Task: estimate the HLE17 result for PbMg3TeSSe2 (Cm) (remark: doubtful).
Answer: orientationally averaged effective hole mass (harmonic average) 1.193 m_e

Q: What does PET-OMat-S (machine-learned potential) give for Hf3TaNb2Au2 (I4mm)?
A: The mean atomic volume is 19.3 Å³/atom.

Task: estimate the RPA@r2SCAN result for PtTeS (P3m1) (remark: doubtful: the cell and its end members may not have kept one structure).
Answer: excess enthalpy over a mechanical mixture of P-3m1 PtS2 and P-3m1 PtTe2 51.78 meV/atom

Task: estimate the optB88-vdW result for Heusler FeCo2Ge (Fm-3m) (remark: doubtful: it includes the strain energy of another functional's geometry).
Answer: formation enthalpy -0.08 eV/atom
When it is measured, the formation enthalpy is -46 kJ/mol (give or take 0.022, at 298 K, by direct synthesis calorimetry).

Task: estimate the SevenNet-l3i5 (machine-learned potential) result for YCo (P21/m).
Answer: mean atomic volume 20.2 Å³/atom

Task: estimate the PBEsol result for CaSb2SnO6 (R3).
Answer: mean atomic volume 15.7 Å³/atom

Q: What does PBEsol give for ordered Ga0.5Al0.5Sb (R3m)?
A: The elastic tensor component C44 is 25.06 GPa, the Poisson's ratio (Hill) is 0.268, the Vickers hardness HV from an empirical formula is 4.186 GPa, the polycrystalline P-wave velocity is 4.259 km/s, the transverse wave speed cT in a polycrystalline solid is 2.398 km/s and the Debye temperature ΘD from the average sound velocity is 257.7 K.
In the lab, Ga0.5Al0.5Sb (alloy, F-43m) shows a Knoop hardness of 335 kgf/mm², or 3.29 GPa (polycrystal).

Task: estimate the PBEsol result for PdIn (P6/mmm).
Answer: ρλ product along [001] 6.778 10⁻¹⁶ Ω m² and relative energy vs. the P213 polymorph 38.45 meV/atom